DFT results

[revPBE] CuV2S4 [Fd-3m]: length of lattice vector a = 9.922 Å [measured: a = 9.82 Å (cubic normal spinel, 150 K, synchrotron powder XRD Rietveld)]
[r2SCAN] indium(I) iodide [Cmcm]: length of lattice vector a = 4.875 Å, unit-cell parameter c = 4.816 Å [measured: a = 4.763, b = 12.781, c = 4.909 Å (diffraction, on the paper's own axes)]
[PBEsol] CuNb3O8 [P21/c]: length of lattice vector a = 7.483 Å, length of lattice vector b = 5.032 Å, unit-cell parameter c = 15.224 Å, ∠(a, c) = 107.46 degrees [measured: a = 7.536 Å (powder X-ray diffraction, on the paper's own axes)]
[rVV10] RbH3Se2O6 [P212121]: length of lattice vector a = 5.926 Å, length of lattice vector b = 6.246 Å, unit-cell parameter c = 17.797 Å [measured: a = 5.919, b = 6.252, c = 17.951 Å (diffraction, on the paper's own axes)]
[B3LYP] GdVO4 [I41/amd]: length of lattice vector a = 7.272 Å, unit-cell parameter c = 6.390 Å [measured: a = 7.199, c = 6.335 Å (powder)]
[PBE] alpha-tin monosulfide [Pnma]: length of lattice vector a = 11.442 Å, length of lattice vector b = 4.021 Å, unit-cell parameter c = 4.460 Å [measured: a = 11.4, b = 4.091, c = 4.21 Å (diffraction, on the paper's own axes)]
[revTPSS] antifluorite rubidium oxide [Fm-3m]: length of lattice vector a = 6.786 Å [measured: a = 6.74 Å (fluorite, X-ray diffraction)]
[r2SCAN0] α-NbO2 [I41/a]: length of lattice vector a = 13.686 Å, unit-cell parameter c = 5.917 Å [measured: a = 13.71, c = 5.985 Å (tetragonal, superstructure cell of rutile type)]
[BLYP] Zn3In2S6 [P3m1]: length of lattice vector a = 3.987 Å, unit-cell parameter c = 19.001 Å [measured: a = 3.87, c = 18.9 Å (X-ray diffraction)]
[PBE0] NiCeC2 [Amm2]: length of lattice vector a = 3.875 Å, length of lattice vector b = 4.527 Å, unit-cell parameter c = 6.119 Å [measured: a = 3.874, b = 4.546, c = 6.159 Å (orthorhombic Amm2, 293 K, single crystal XRD, on the paper's own axes)]
[r2SCAN] YCu2 [Imma]: length of lattice vector a = 4.295 Å, length of lattice vector b = 6.859 Å, unit-cell parameter c = 7.196 Å [measured: a = 4.308, b = 6.891, c = 7.303 Å (diffraction, on the paper's own axes)]
[BEEF-vdW] zirconium dodecaboride [Fm-3m]: length of lattice vector a = 7.402 Å [measured: a = 7.407 Å (cubic UB12 type, single crystal, X-ray diffraction)]